Computed values

We ran r²SCAN on ZnAl2GeN4 (I-42m) (remark: without LO-TO splitting) and found that its highest-frequency Γ mode without LO–TO splitting is 747 cm-1.
We ran r²SCAN on Al8P5Sb3 (Pm) (+0.75% biaxial strain in the (010) plane) (remark: without LO-TO splitting) and found that its highest-frequency Γ mode without LO–TO splitting is 442 cm-1.
We ran PET-OMat-S (machine-learned potential) on In2AlPSb2 (Cm) (remark: without LO-TO splitting) and found that its highest-frequency Γ mode without LO–TO splitting is 392 cm-1.
We ran SevenNet-l3i5 (machine-learned potential) on CsIrTe2 (P-3m1) (remark: without LO-TO splitting) and found that its highest-frequency Γ mode without LO–TO splitting is 154 cm-1.
We ran GGA-PBEsol on HgAs2 (mercury arsenide) (P-3m1) (remark: without LO-TO splitting) and found that its highest-frequency Γ mode without LO–TO splitting is 233 cm-1.
We ran MACE-MPA-0 (machine-learned potential) on MoP2 (molybdenum phosphide) (C2/m) (remark: without LO-TO splitting) and found that its highest-frequency Γ mode without LO–TO splitting is 332 cm-1.
When Co5Al4Pb (P4/mmm) is calculated with HSE (remark: without LO-TO splitting), the highest-frequency Γ mode without LO–TO splitting is 440 cm-1.
We ran GGA-PBEsol on SrCu2Al3 intermetallic (P6/mmm) (remark: without LO-TO splitting) and found that its highest-frequency Γ mode without LO–TO splitting is 378 cm-1.
We ran r²SCAN+D3(BJ) on Ba2GeI6 (R-3m) (remark: without LO-TO splitting) and found that its highest-frequency Γ mode without LO–TO splitting is 140 cm-1.
In the lab, SiS2 (bulk chain structure of edge-sharing tetrahedra, Ibam) shows a highest zone-centre phonon of 630 cm⁻¹ (Raman). We ran r²SCAN+D3(BJ) on SiS2 (P42/nmc) (remark: without LO-TO splitting) and found that its highest-frequency Γ mode without LO–TO splitting is 653 cm-1.
When Si5Ge3Sn2 (R3m) (at 1 GPa) is calculated with PET-OMat-S (machine-learned potential) (remark: without LO-TO splitting), the highest-frequency Γ mode without LO–TO splitting is 476 cm-1.
We ran GGA-PBEsol on Cd3Zn2Te5 (R3m) (remark: without LO-TO splitting) and found that its highest-frequency Γ mode without LO–TO splitting is 186 cm-1.
We ran PET-OMAD-S+D3(BJ) (machine-learned potential) on Ba2HfSe4 (barium hafnium selenide) (I4/mmm) (+1.5% (001) biaxial strain, out-of-plane dimension fixed) (remark: without LO-TO splitting) and found that its highest-frequency Γ mode without LO–TO splitting is 235 cm-1.
When KNa2PO3S (Cm) (-1.5% biaxial strain in the (001) plane, other dimensions held) is calculated with GGA-PBEsol (remark: without LO-TO splitting), the highest-frequency Γ mode without LO–TO splitting is 1035 cm-1.
When BaTiP2S8 (P-3) is calculated with PET-OMat-S+D3(BJ) (machine-learned potential) (remark: without LO-TO splitting), the highest-frequency Γ mode without LO–TO splitting is 597 cm-1.
When Ag2MgGeS2Te2 (Fmm2) is calculated with r²SCAN (remark: without LO-TO splitting), the highest-frequency Γ mode without LO–TO splitting is 320 cm-1.